We ran DFT (PBEsol) on the point defect Ni_V (site 1 of 4) in ZrTiV₂N₄ in R3m, #160 (doped with 8.33% nickel) (remark: doubtful: the cells may differ in a second way, such as a distortion that only some of them made, so their differences needn't come from the stated change) and found that its electronic DOS in a window of about ±0.4 eV centered on the Fermi energy is 0.545 states/eV per atom.
We ran DFT (PBEsol) on durangite (NaAlAsO₄F) and found that its average volume per atom is 11.3 Å³/atom. When it is measured, the volume is 10.93 Å³/atom (diffraction).
When the point defect Pt_Fe in FeNi₅ in Amm2, #38 (1/6 substitution) is calculated with N12, the electronic DOS in a window of about ±0.4 eV centered on the Fermi energy is 1.315 states/eV per atom, the spin polarization around the Fermi energy is -58.94 %, the cell spin magnetic moment is 30.57 μB and the maximum local spin moment is 2.649 μB.
When the (11-20) surface of Ba2Ga3Si in P-6m2 (4.3 Å film) is calculated with r2SCAN+SOC, the E_vac − E_F is 2.92 eV.